Calculated properties

NbSiC₂ [P6₃mc, no. 186]
functional: revPBE
atomic volume: 12.6 Å³/atom

InCl₂ [Pnna, no. 52]
functional: r2SCAN meta-GGA
theoretical band gap Eg: 3.06 eV

Bi₃Sb₃Se₂STe₆, 2D form, uniaxial strain of +3% in the sheet plane, transverse to the shortest primitive vector
functional: DFT (PBE)
theoretical band gap Eg: 0.83 eV

wurtzite InN [P6₃mc, no. 186], under biaxial strain of -1.5% in the (112̄0) plane
functional: MACE-MPA-0 (machine-learned potential)
remark: without LO-TO splitting
highest-frequency Γ mode without LO–TO splitting: 558 cm-1
experiment: InN (F-43m): highest zone-centre phonon 457 cm⁻¹ (film, Raman scattering)

Sc2Ni2SnTe [R3m], at 6 GPa
functional: DFT (PBEsol)
theoretical smallest direct gap: 0.753 eV

Y₃InN₄ [R3̄m, no. 166], uniaxial [0001] strain of -0.8%
functional: SevenNet-l3i5 (machine-learned potential)
strain energy per atom: 0.685 meV atom⁻¹
uniaxial tensile stress (negative in compression): -1.935 GPa

SnPt2S3Se3 [P3m1], +0.75% uniaxial strain along [11-20]
functional: r²SCAN+D3(BJ)
atomic volume: 21.3 Å³/atom

In₂Ga₂As₃Sb [Cm, no. 8], under biaxial strain of -1.5% in the (001) plane
functional: DFT (PBEsol)
strain energy per atom: 3.841 meV atom⁻¹
average in-plane normal stress (+ tensile, − compressive): -1.505 GPa

α-CsCl [Pm3̄m, no. 221], under biaxial strain of +1.5% in the (001) plane, other dimensions fixed
functional: DFT (PBE)
strain energy per atom: 1.870 meV atom⁻¹
average in-plane normal stress (+ tensile, − compressive): 0.530 GPa

NaCl-type LaAs, under biaxial strain of +4.5% in the (001) plane, other dimensions fixed
functional: vdW-DF-cx
remark: doubtful
electronic density of states near the Fermi level (within about 0.2 eV): 0.090 states/eV per atom

SnGeTe₂, 2D form
functional: DFT (PBE)
remark: doubtful
ionization energy: 4.28 eV

InGaAlP₃ [P3m1, no. 156], in the InGaAlAs₃ lattice
functional: HSE06 hybrid DFT
theoretical smallest direct gap: 1.335 eV

Cs₂CuAsBr₆ [P4/mmm, no. 123], at a pressure of 3 GPa
functional: DFT (PBEsol)
atomic volume: 27.4 Å³/atom

Hf₂VN₃ [P3̄m1, no. 164]
functional: MACE-MPA-0 (machine-learned potential)
min. optical phonon freq. at Γ (imag. as negative): 62.23 cm-1

BaMnSb₂ [I4̄m2, no. 119], at a pressure of 8 GPa
functional: rev-vdW-DF2+U
net magnetic moment μ: 0.00 μ_B/atom

Mn2PBr [R3m]
functional: rev-vdW-DF2
remark: doubtful
electronic density of states near the Fermi level (within about 0.2 eV): 0.541 states/eV per atom
electron spin polarization in an energy window around EF: -23.19 %

ZrSiO₄ [F4̄3m, no. 216]
functional: PET-OMat-S (machine-learned potential)
bulk modulus: 103 GPa
experiment: ZrSiO4 (zircon, I41/amd): bulk modulus 227.98 GPa (single crystal, 298 K, adiabatic, Hill average from single-crystal elastic constants, ultrasonic pulse)

ScCl₃ [R3̄, no. 148], under biaxial strain of +3% in the (0001) plane
functional: DFT-LDA
theoretical smallest direct gap: 3.701 eV

LiSbTe₂ [R3̄m, no. 166]
functional: HSE06@PBE
theoretical smallest direct gap: 1.118 eV

Co₃SeSn₂S [R3m, no. 160]
functional: DFT (PBEsol)
electronic density of states near the Fermi level (within about 0.2 eV): 0.513 states/eV per atom
electron spin polarization in an energy window around EF: 37.34 %
maximum local spin moment: 0.314 μ_B

Ge7Sn [P3m1]
functional: WC
remark: doubtful: it includes the strain energy of another functional's geometry
heat of formation: 0.04 eV/atom

ZrTiO4 [R-3m]
functional: DFT (PBEsol)
cell parameter a: 3.515 Å
lattice parameter c: 16.80 Å
density: 5.628 g/cm^3
average nearest-neighbour interatomic distance: 2.088 Å
experiment: ZrTiO4 (orthorhombic, Pbcn): density 5.06 g/cm³

Tm₅NiPb₃ [P6₃/mcm, no. 193]
functional: DFT (PBE)
heat of formation: -0.50 eV/atom

Al₂PAs [P3m1, no. 156]
functional: GFN1-xTB (tight binding)
atomic volume: 21.5 Å³/atom

VNbO₄ [Cmmm, no. 65]
functional: DFT (PBEsol)
remark: doubtful
maximum local spin moment: 1.189 μ_B

Ti₅CN₄ [Immm, no. 71], uniaxial [001] strain of -2.4%
functional: CHGNet 0.3.0 (machine-learned potential)
strain energy per atom: 3.820 meV atom⁻¹
uniaxial tensile stress (negative in compression): -5.159 GPa

Pb₆Sn₂Se₃Te₅ [Amm2, no. 38], under biaxial strain of +1% in the (001) plane
functional: DFT (PBEsol)
longest center-to-vertex distance in the Se coordination polyhedron: 3.175 Å
lattice strain perpendicular to the (001) planes: -0.110 %

cubic SrZrO3 [Pm-3m]
functional: rigid-ion Morse (force field)
remark: without LO-TO splitting
highest-frequency Γ mode without LO–TO splitting: 872 cm-1

BaMnCoAs2 [I-4m2]
functional: DFT-LDA
net magnetic moment μ: 0.00 μ_B/atom

W₄SSe₇ [P3m1, no. 156], uniaxial ε_[112̄0] = -3%, ε⊥ = 0
functional: GFN1-xTB (tight binding)
remark: doubtful
me*: 0.61 m₀

Sn₄S₅Se₃ [Cm, no. 8]
functional: HSE06@PBE
theoretical smallest direct gap: 1.194 eV
experiment: SnS1.25Se0.75 (alloy, P-3m1): optical gap 1.71 eV (300 K, piezoreflectance)

Cs₂SnBr₄Cl₂ [I4/mmm, no. 139]
functional: DFT (PBEsol)
density: 4.229 g/cm^3
average nearest-neighbour interatomic distance: 2.822 Å
cell parameter a: 7.524 Å
lattice parameter c: 10.75 Å
mean distance d_avg of the 12 nearest atoms from the Cs site: 3.778 Å